Within r2SCAN+rVV10, the (112̄2) facet of Co₂SbO₆ (#162) is found to have a γ_surf of 1.65 J m-2.
Within r2SCAN, Zr₁₀Si₃Sb₃H (#189) (non-spin-polarized) is found to have a ρ of 6.72 g/cc, a crystal binding energy relative to isolated atoms of 5.53 eV per atom and a N(EF) of 0.583 per eV per atom.
Within HSE06, Sc₆NpO₁₂ (#148) is found to have a calculated lowest direct bandgap of 4.04 eV.
Ni₃In₇ (#229) was studied in r2SCAN, where its average volume per atom equals 19.4 Å³ per atom.
strontium digallide (SrGa₂) (#191) was studied in r2SCAN, where its average volume per atom equals 25.6 Å³ per atom.
InGaAsP (#160) was studied in r2SCAN+rVV10, where its formation enthalpy equals -0.34 eV per atom.
Within r2SCAN, the (112̄3) facet of Pd₃Se₂ (#155) is found to have a γ_surf of 0.66 J m-2.
Within r2SCAN, Ta₂W₃ (#139) is found to have a bulk elastic modulus of 268 GPa.
Sr4Zn3Ga (Pmm2) was studied in r2SCAN, where its rigidity modulus equals 13 GPa and its elastic modulus equals 35 GPa.
Within r2SCAN+rVV10, Th₅Ge₄As (#87) is found to have an elongation of the equilibrium morphology of 1, a Wulff shape flatness of 1, an average surface energy of the equilibrium crystal shape of 1.10 J m-2, a formation energy of a 5 nm nanoparticle of -0.777 eV per atom and a Wulff shape sphericity Ψ of 0.81.
Within r2SCAN+U, pyrochlore Lu₂Mn₂O₇ is found to have a net magnetization of 0.55 Bohr magnetons per atom. When Lu2Mn2O7 (Fd-3m) is measured, the saturation moment per atom is 0.4727 μB (powder, 5 K, magnetization versus field).
Within RPA, on RPBE's structures, the (100) surface of Ag6HgIn (Amm2) (remark: relaxed again into space group P-6m2, with a volume 8% larger than its try's) is found to have an E_ads^RPA(OH) of 0.33 eV.
LiYS₂ (#166) was studied in r2SCAN+rVV10, where its net magnetization equals 0.00 Bohr magnetons per atom.
The (110) facet of indium gallium zinc oxide (ZnInGaO₄) (#74) was studied in r2SCAN, where its γ_surf equals 1.06 J m-2.
The (101) facet of SrMg₂₄Zn₃Ni₄O₃₂ (#139) was studied in r2SCAN+U, where its γ_surf equals 1.41 J m-2.
Within r2SCAN, LiWO₂(PO₄) (#33) is found to have a formation enthalpy of -2.34 eV per atom.